Simulation summary

mBEEF predicts that Pd5Si (space group Cmcm, no. 63) has a density of states within about 0.4 eV of the Fermi level of 0.645 states/eV per atom.

MS0 predicts that a (1 0 0)-oriented Al2In3P5 surface (space group C2, no. 5) (13.5 Å film) (remark: doubtful: it includes the strain energy of another functional's geometry) has a surface energy of 1.63 J/m².

PBEsol gives a (100)-oriented slab of CuNb2O6 (copper(II) niobate) (about 11 Å thick (on the ordered crystal's own axes), with Se for the outermost O) a net moment of 0.02 μB per atom.

PBEsol predicts that a neutral native Ir interstitial in IrSc6O12 (space group R-3, no. 148) (38-atom cell) has a net spin moment of the cell of 1 μB and a largest spin moment on one atom of 0.506 μB.

LDA+SOC gives Ga6Mn5 (space group Immm, no. 71) a net moment of 1.11 μB per atom.

HSE06 predicts that the (110) surface of SrCa2Ga (space group P4/mmm) (10.6 Å film) (remark: doubtful: it includes the strain energy of another functional's geometry) has a surface energy of 0.46 J/m².

HSE06 gives a (1 0 0)-oriented Ti2Sr2As2OF2 surface (space group I4/mmm, no. 139) (8.0 Å film) (remark: doubtful: this k-mesh is coarse for a metal) an electron affinity of 2.38 eV.

Stillinger-Weber (force field) gives Zn6Se5Te (space group P31m, no. 157) a bulk modulus of 69 GPa.

PET-OMat-S (machine-learned potential) predicts that Ga3IrLa (space group I4mm, no. 107) has an energy of formation of -0.67 eV per atom.

mBEEF gives Nb5ScHf2C8 (space group Cmmm, no. 65) (far pair) a density of states within about 0.4 eV of the Fermi level of 0.283 states/eV per atom.

r2SCAN+SOC predicts that a neutral missing Cu atom in Cu3Pd2Ba (space group P6/mmm, no. 191) (36-atom cell) has a density of states within about 0.4 eV of the Fermi level of 0.297 states/eV per atom.

TM predicts that the (110) surface of Mg3Au2In (space group Pmc21) (4.0 Å film) (remark: doubtful) has a density of states within about 0.2 eV of the Fermi level of 0.497 states/eV per atom.

HSE03+SOC predicts that a (1 0 0)-oriented PtHf2Si2 surface (space group P4/mbm, no. 127) (12.6 Å film) (remark: doubtful: this k-mesh is coarse for a metal) has a work function of 3.61 eV.

Experiment gives DyVO4 (I41/amd) a volume of 13.42 Å³/atom (diffraction). SevenNet-l3i5 (machine-learned potential) gives DyVO4 (space group I41/amd) a volume of 13.8 Å³ per atom.

rev-vdW-DF2 gives a (1 1 1)-oriented PdRb2F6 surface (space group Fm-3m, no. 225) (14.8 Å film) an electron affinity of 4.45 eV.

PBEsol gives HfCu8In3 (space group Cm) a density of states within about 0.4 eV of the Fermi level of 0.278 states/eV per atom.

r2SCAN predicts that a neutral Mn-on-Au antisite defect (site 2 of 3) in Cu2Au5Mn (space group Pbam, no. 55) (32-atom cell, from the pure elements) has a defect formation energy of -0.38 eV.

r2SCAN gives a neutral missing Ni atom (site 2 of 5) in Ni14VGe (space group P4/mmm, no. 123) (32-atom cell, from the pure elements) (remark: doubtful) a defect formation energy of 1.21 eV.

r2SCAN gives a neutral missing Mg atom (next to 8 Mg and 4 Sc) in Sc4Mg5 (space group I4/mmm, no. 139) (27-atom cell) a mean outward shift of the defect site's first shell of neighbours of 0.002 Å and a largest shift of a host atom of 0.054 Å.

PET-OMat-S (machine-learned potential) predicts that Hg5InCa10 (space group Cm, no. 8) (middle pair) has an interaction energy of the pair (negative for attraction) of -0.003 eV.

HSE06 gives a P-for-Se substitution in CrCsSe2 (space group R-3m, no. 166) (1 in 14) (remark: doubtful) a calculated widest gap near the Fermi level of 0.704 eV.

AM05 gives a neutral missing Nb atom (site 1 of 2) in TiNb2SiC4 (space group P3m1, no. 156) (32-atom cell) a density of states within about 0.4 eV of the Fermi level of 0.339 states/eV per atom.

mBJ predicts that a neutral native O interstitial in WV2HfO10 (space group P4, no. 75) (28-atom cell) has a calculated widest gap near the Fermi level of 1.639 eV and a calculated gap between filled and empty levels of 1.639 eV.

HSE06 gives SrBa3Se3Te (space group Immm, no. 71) an elastic Debye temperature of 212.2 K.

HISS predicts that a (1 1 0)-oriented RuHfSb surface (space group F-43m, no. 216) (13.2 Å film) has a work function of 4.04 eV.

MS1 predicts that Pd2Sc3 (space group P4/mbm, no. 127) (remark: doubtful: it includes the strain energy of another functional's geometry) has an energy of formation of -0.77 eV per atom.

SevenNet-0 (machine-learned potential) gives a Ni-for-Pt substitution in PtRu (space group C2/m, no. 12) (1 in 18) a substitution energy of -0.05 eV.

LDA gives a Mg-for-Cd substitution (site 2 of 2) in Hg2Cd3Se5 (space group Cm, no. 8) (1 in 9) (remark: doubtful: it includes the strain energy of another functional's geometry) a substitution energy of -1.21 eV.

HSE06 gives LaCaS2 (space group P4/mmm, no. 123) a calculated band gap of 0.00 eV.

LAK predicts that a (0 1 0)-oriented Zn2MgS3 surface (space group Imm2, no. 44) (17.4 Å film) has an ionization potential of 6.86 eV.

PBEsol predicts that a N-for-C substitution in hafnium lead carbide MAX phase (1 in 8) has a density of states within about 0.4 eV of the Fermi level of 0.390 states/eV per atom.

In the lab, undoped Al2O3 (R-3c) shows a band gap of 8.8 eV. HSE06 gives a N-for-O substitution (site 8 of 9) in Al2O3 (aluminium oxide) (space group Pm, no. 6) (1 in 18) (remark: doubtful) a calculated widest gap near the Fermi level of 3.255 eV.